According to PBE0@PBE, Cs$_{2}$I$_{6}$Te(111) (Fm-3m) (13.4 Å slab) has a calculated E$_{gap}$ of 2.78 eV. In experiments on bulk Cs2I6Te (Fm-3m), the optical gap is 1.59 eV (UV-vis reflectance).

According to PET-OMAD-S (machine-learned potential), AsPTiW (Imm2) has a volume of 15.2 Å³/atom.

At the GGA-PBEsol level, CoNiRuSi$_{6}$ (Imm2) shows a D$_{calc}$ of 5.345 g cm⁻³, an average nearest-neighbor distance of 2.319 Å, a lattice constant a of 3.788 Å, a length of lattice vector b of 5.529 Å, a c-axis lattice parameter of 11.49 Å and an average distance from Ni to its 8 nearest neighbors of 2.336 Å.

At the GGA-PBEsol level, HfTiO4 (P4/nbm) shows a volume of 10.2 Å³/atom.

According to HSE06@PBE, a 2D sheet of 1T-SSeSn (1 monolayer) (remark: doubtful) has a conduction band minimum below the vacuum level of 5.18 eV.

According to r2SCAN meta-GGA, Al$_{2}$AsGaP$_{2}$(100) (Imm2) (11.7 Å slab) has an IP of 5.73 eV.

At the HSE06@PBE level, PbSSnTe(11-20) (R3m) (6.6 Å slab) shows a calculated E$_{gap}$ of 0.78 eV.

At the PET-OMat-S (machine-learned potential) level, Pb$_{10}$S$_{8}$SeTe (P-1) shows a transverse sound velocity v$_{t}$ of the polycrystalline aggregate of 1.819 km/s and a Debye temperature from elastic constants of 198.3 K.

According to optB88-vdW, scheelite-type GeO$_{4}$Zr(001) (5.3 Å slab) (remark: doubtful: it includes the strain energy of another functional's geometry) has a γ$_{surf}$ of 1.28 J/m2.

According to GGA-PBE, BiNaO$_{2}$(001) (C2/c) (4.8 Å slab) has a conduction band minimum below the vacuum level of 2.38 eV.

According to DFT-LDA, AlC$_{2}$Ti(10-10) (R-3m) (4.4 Å slab) has a density of states within about 0.2 eV of the Fermi energy of 0.485 states/eV per atom.

According to r2SCAN meta-GGA, La$_{2}$LuO$_{6}$Sc (P3m1) has a conduction-band effective mass of 1.29 m_0.

According to GGA-PBE, the $\mathrm{B_{i}}^{×}$ defect in bcc W (32 atoms per supercell, pure elements as reference) has a formation energy of 2.21 eV.

At the GGA-PBE level, ordered Ge$_{0.5}$Si$_{0.5}$O$_{2}$(010) (Cmmm) (12.4 Å slab) shows a calculated lowest direct band-gap energy E$_{dir}$ of 2.100 eV.

According to HSE06 hybrid DFT, the $\mathrm{V_{S}}^{×}$ defect (site 1 of 3) in Mo$_{4}$S$_{3}$Se$_{4}$Te (P3m1) (48-atom host supercell) (remark: doubtful) has a net spin magnetisation per cell of 0.500 Bohr magnetons and a largest on-site spin moment of 0.205 Bohr magnetons.

According to GGA-PBE, the $\mathrm{N_{i}}^{×}$ defect in CTa (I4/mmm) (32-atom supercell at -2% (001) epitaxial strain) has a density of states within about 0.4 eV of the Fermi energy of 0.290 states/eV per atom.